In the lab, YTaO4 (P2/c) shows a Young's modulus of 182 GPa (film, nanoindentation). According to MACE-MPA-0 (machine-learned potential), monoclinic yttrium tantalate (space group No. 4) has a Voigt–Reuss–Hill shear modulus of 76.66 GPa, an aggregate Young's modulus Y (VRH) of 197.9 GPa and a frequency of the highest optical mode at Γ in the computed cell of 761.4 cm-1.